Simulation summary

| Compound | Symmetry | System | experimental value | Method | Result |
|---|---|---|---|---|---|
| YTiGe | I4/mmm | - | - | DFT (r2SCAN) | shear modulus 60 GPa; modulus of elasticity in tension 148 GPa |
| Lu2Se4Zn | #227 | (100) facet | - | DFT (r2SCAN) | surface energy γ 0.59 J/m² |
| GaGdIn6Se20 | #4 | - | - | r2SCAN+rVV10 | B0 17 GPa |
| AlCo3Fe2 | #164 | - | - | DFT (r2SCAN) | shear modulus 122 GPa; modulus of elasticity in tension 305 GPa |
| CuLa2O6 | #2 | (101) facet | - | r2SCAN+U+rVV10 | ionisation energy 6.10 eV |
| B6CP6Si | #160 | - | - | r2SCAN+rVV10 | formation energy from the elements -0.43 eV per atom |
| BCs2N2O4Y3 | #166 | - | - | r2SCAN0 | magnetization M 0.00 μB per atom |
| LiNiSn | #11 | (10-1) facet, non-spin-polarized | - | DFT (r2SCAN) | work function Φ 4.13 eV |
| Cu9Ni2Y3 | #71 | - | - | DFT (r2SCAN) | rms Fermi velocity 4.32 10⁵ m/s |
| Co19Lu15Ni14 | #160 | - | - | DFT (r2SCAN) | max. atomic moment 1.77 μ_B; saturation magnetisation μ_0M_s 0.41 T; magnitude of the spin polarization at the Fermi level 47 %; FM stabilisation energy against the most favourable competing order 18 meV per magnetic atom |
| HfV2C2 | R-3m | - | - | DFT (r2SCAN) | density 8.73 g/cm^3; energy above the convex hull of competing phases 132 meV atom⁻¹; energy of cohesion 6.83 eV per atom; N(EF) 0.35 per eV per atom |
| Ge2Li4MgSe7 | #9 | - | - | DFT (r2SCAN) | density 3.70 g/cm^3; energy above the convex hull of competing phases -5 meV atom⁻¹; energy of cohesion 3.39 eV per atom |
| BeMgO2 | #122 | - | - | DFT (r2SCAN) | density 3.00 g/cm^3; energy above the convex hull of competing phases 150 meV atom⁻¹; energy of cohesion 5.62 eV per atom |
| indium oxyfluoride | #57 | - | InOF (Fddd): volume = 12.48 Å³/atom (diffraction) | r2SCAN+rVV10 | volume per atom 12.4 Å³ per atom |
| B2O5Ti | #60 | (111) facet | - | DFT (r2SCAN) | surface energy γ 0.55 J/m² |
| Zr3Ta2AlC | Fd-3m | - | - | DFT-PBEsol | B0 147 GPa |
| FeNiP6 | #12 | - | - | DFT (r2SCAN) | magnetization M 0.00 μB per atom |
| BeGe2N4Zn | #31 | - | - | a calculation of effective masses (r2SCAN on HSE06's structure, without spin-orbit coupling) | electron effective mass in the lightest direction 0.24 m_0; largest principal value of the conduction-band effective mass tensor 0.31 m_0; DOS effective mass of electrons mde 0.27 m_0; CB to CB+1 separation ΔE at the CBM k-point 1.65 eV; minimum CB to CB+1 separation ΔE_min around the CBM 1.51 eV; energy of the lowest opposite-spin conduction state above the conduction band minimum 0.00 eV |
| N2NaSb | #122 | - | - | r2SCAN+rVV10 | B0 73 GPa |
| Cs2Pt3 | #166 | (0001) facet | - | DFT (r2SCAN) | work function Φ 1.16 eV |
| CLa3Sb | #127 | (100) facet | - | DFT (r2SCAN) | surface energy γ 0.71 J/m² |
| Ca2TiSnO6 | P21/c | - | - | DFT (r2SCAN) | volume per atom 11.8 Å³ per atom |
| FeSbTi | #62 | (201) facet | - | DFT (r2SCAN) | work function Φ 4.02 eV |
| Ba6Lu3Cu4InO10Se4 | Cm | - | - | DFT (r2SCAN) | formation energy from the elements -2.42 eV per atom |
| K6CdAs2Se | R-3m | - | - | r2SCAN+rVV10 | B0 17 GPa |
| O19PbTa7 | #3 | - | - | DFT (r2SCAN) | magnetization M 0.00 μB per atom |
| Cl3FTi | #88 | - | - | DFT (r2SCAN) | formation energy from the elements -2.25 eV per atom |
| Al3CaO16Si5Tl | #2 | - | - | hybrid DFT (HSE06) | calculated band gap 5.62 eV |
| H2STh | #59 | (021) facet | - | DFT (r2SCAN) | surface energy γ 0.89 J/m² |
| Lu7YInAl7O24 | P-1 | - | - | PBE0 | volume per atom 10.4 Å³ per atom |
| Ti9CdTlB16 | P3m1 | - | - | DFT (r2SCAN) | volume per atom 9.8 Å³ per atom |
| Co3GeNi3P2 | #189 | (20-21) facet, non-spin-polarized | - | DFT (LDA) | work function Φ 5.15 eV |